Computed values

compound	space group	functional	result	measured
rutile ZnF2	-	PBE0	calculated minimum vertical gap between the valence and conduction bands 6.91 eV	band gap = 7.0 eV
ZnBr2	I41/acd	LDA	lattice parameter a 10.918 angstrom; c 21.446 angstrom	a = 11.389, c = 21.773 Å (diffraction)